Within HISS, MoKPO<sub>5</sub>Cl (space group P4/nmm, no. 129) (remark: doubtful: the result may have an error that comes from the set-up or the analysis) is found to have a largest atomic spin magnetic moment of 0.504 Bohr magnetons. In the lab, MoKPO5Cl (C2/m) shows an ordered moment of 0.54 μB (for Mo, 1.5 K, neutron powder diffraction).

Within PBEsol, a (100)-oriented BaSe<sub>2</sub>S surface (space group P-42<sub>1</sub>m, no. 113) (7.1 Å film) is found to have an EA of 3.90 eV.

A Pb-for-Mo substitution (site 2 of 4) in ordered W<sub>0.375</sub>Mo<sub>0.625</sub> (space group P4mm, no. 99) (1 in 20) was studied in r2SCAN, where its DOS near E<sub>F</sub> (about ±0.4 eV) equals 0.501 states/eV per atom.

Within PBEsol, a (110)-oriented RhMnTe surface (space group F-43m, no. 216) (10.7 Å film) is found to have a DOS near E<sub>F</sub> (about ±0.2 eV) of 0.448 states/eV per atom, a degree of spin polarisation around E<sub>F</sub> of 91.25 % and a largest atomic spin magnetic moment of 3.908 Bohr magnetons.

Within HSE06+BSE, MgS (space group F-43m, no. 216) is found to have a BSE refractive index at 589 nm of 2.209. Experiment gives MgS (Fm-3m) a refractive index of 2.271 (at 589 nm, 298 K).

a (010)-oriented α-PbO2-type MgF<sub>2</sub> surface (5.6 Å film) was studied in HSE06, where its EA equals 1.76 eV.

a (101)-oriented Ir<sub>4</sub>Sc<sub>2</sub>Mg<sub>2</sub>B surface (space group I4/mmm, no. 139) (18.7 Å film) was studied in HSE12s, where its work function Φ equals 4.10 eV.

Within PBEsol+DMFT, the (100) surface of CaRhPtGa2 (space group P4/nmm) (4.2 Å film) is found to have a largest local d moment surviving at long times in the paramagnet of 0.023 Bohr magnetons, a maximum instantaneous local moment of a d shell of 1.061 Bohr magnetons and a quasiparticle mass enhancement factor m*/m<sub>b</sub> of 1.032.

Sn substituting for Se in 1T-VSe2 (space group P-3m1) (1 in 18) was studied in LDA, where its DOS near E<sub>F</sub> (about ±0.4 eV) equals 0.716 states/eV per atom, its degree of spin polarisation around E<sub>F</sub> equals 7.51 %, its net magnetic moment of the simulation cell (spin only) equals 4.476 Bohr magnetons and its largest atomic spin magnetic moment equals 1.326 Bohr magnetons.

a (110)-oriented AuPd<sub>2</sub>Hf surface (space group P4/mmm, no. 123) (9.7 Å film) was studied in r²SCAN+SOC, where its calculated energy band gap equals 0.00 eV.

Within PET-OMat-S (machine-learned potential), GaMnInF<sub>6</sub> (space group P312, no. 149) is found to have a cell volume per atom of 17.3 Å^3/atom.

Within r2SCAN, Ga<sub>2</sub>AlInP<sub>3</sub>Sb (space group Pm, no. 6) is found to have a mixing enthalpy with respect to R3m InAl<sub>3</sub>P<sub>3</sub>Sb and R3m InGa<sub>3</sub>P<sub>3</sub>Sb of 6.042 meV/atom.

CaAl2Si2-type Mg<sub>2</sub>BaAs<sub>2</sub> was studied in LDA, where its calculated energy band gap equals 1.17 eV.

ordered Ba<sub>0.875</sub>Ca<sub>0.125</sub>Pb<sub>2</sub> (space group Pm, no. 6) was studied in PET-MAD-S 1.6 (machine-learned potential), where its cell volume per atom equals 37.4 Å^3/atom.

Within r²SCAN+D3(BJ), a neutral H interstitial in LiYB4H16 (space group P-42m) (44-atom cell) is found to have a maximum change in position of a host atom of 0.115 angstrom.

A P-for-O substitution in CuO (space group P4<sub>2</sub>/mmc, no. 131) (25% P) was studied in PBEsol+DMFT, where its largest local d moment surviving at long times in the paramagnet equals 0.008 Bohr magnetons and its maximum instantaneous local moment of a d shell equals 0.476 Bohr magnetons.

Within r2SCAN, Sn<sub>3</sub>Cu<sub>2</sub> (space group P6<sub>3</sub>/mmc, no. 194) is found to have a cell volume per atom of 20.6 Å^3/atom.

Within HISS, the (010) surface of Sc2Ge2Se5 (space group Cm) (5.5 Å film) is found to have an EA of 3.06 eV.

Neutral interstitial Zn in Zn<sub>3</sub>SrSb<sub>3</sub> (space group R-3, no. 148) (28-atom cell, from the pure elements) was studied in HSE06 (remark: doubtful: it includes the strain energy of another functional's geometry), where its formation energy E<sub>f</sub> equals -0.77 eV.

Within r2SCAN, Hf substituting for Gd (6-fold site) in Gd7RuI12 (space group R-3) (1 in 14) is found to have a net magnetic moment of the simulation cell (spin only) of 100 Bohr magnetons and a largest atomic spin magnetic moment of 7.323 Bohr magnetons.

a (11-20)-oriented GaTi<sub>4</sub>C<sub>2</sub>Se surface (space group P-6m2, no. 187) (7.8 Å film) was studied in HSE06, where its DOS near E<sub>F</sub> (about ±0.2 eV) equals 0.395 states/eV per atom.

Within HSE06, a (11-20)-oriented Cu<sub>3</sub>Ni<sub>2</sub>Pt surface (space group P-6m2, no. 187) (6.4 Å film) is found to have a calculated energy band gap of 0.00 eV.

a (110)-oriented wurtzite-stannite ZnAg<sub>2</sub>GeS<sub>4</sub> surface (10.2 Å film) was studied in PBEsol, where its ionization potential (IP) equals 5.56 eV.

Within r2SCAN, a neutral Cu interstitial defect in HfGa<sub>2</sub>MgO<sub>6</sub> (space group R3, no. 146) (40-atom cell, from the pure elements) is found to have a formation energy E<sub>f</sub> of 5.51 eV.